{"compound": "orthorhombic Sr2Ca3In2N3", "space_group": "Cmmm, #65", "method": "r²SCAN+rVV10", "volumetric mass density [g/cm^3]": 4.23, "decomposition energy (negative if stable) [meV per atom]": 111, "cohesive energy E_c [eV atom⁻¹]": 3.75, "D(E_F) [per eV per atom]": 0.67}
{"compound": "sphalerite (ZnS)", "method": "r2SCAN meta-GGA", "m_e* [m_e]": 0.20, "experimental value": "electron mass = 0.2 m_e (infrared cyclotron resonance in pulsed fields)"}